When europium iron garnet (EuIG) is calculated with r2SCAN, the magnetic moment is 0.65 μB/atom. Experimentally, it has a saturation moment per atom of 0.139 μB (garnet).
We ran vdW-DF-cx on Ba3P3O10Cl (Pca2_1) and found that its volume is 16.4 Å³/atom. In the lab, Ba3P3O10Cl (Pca21) shows a volume of 16.64 Å³/atom (293 K, diffraction).
We ran rev-vdW-DF2 on NaSi3BO8 (P-1) and found that its elastic constant C33 is 115 GPa, its elastic constant C44 is 56.1 GPa and its elastic constant C66 is 37.0 GPa.
When tongbaite (trichromium dicarbide) is calculated with revTPSS, the volume is 8.6 Å³/atom. In the lab, it shows a volume of 8.98 Å³/atom (diffraction).
When CsCl-type thallous chloride is calculated with vdW-DF3-opt2, the formation energy is -1.13 eV/atom. Experimentally, it has a formation enthalpy of -204.1 kJ/mol, or -1.058 eV/atom (298 K).
When intermetallic LuCo3 (R-3m) is calculated with revPBE+D3, the formation energy is -0.21 eV/atom.
When intermetallic Ni2NbAl (Fm-3m) is calculated with AM05, the lattice constant a is 5.922 Å. In the lab, it shows a = 5.97 Å.
When argutite (germanium oxide) is calculated with PBE0, the lattice constant a is 4.407 Å and the lattice constant c is 2.863 Å. When it is measured, a = 4.4, c = 2.9 Å (tetragonal).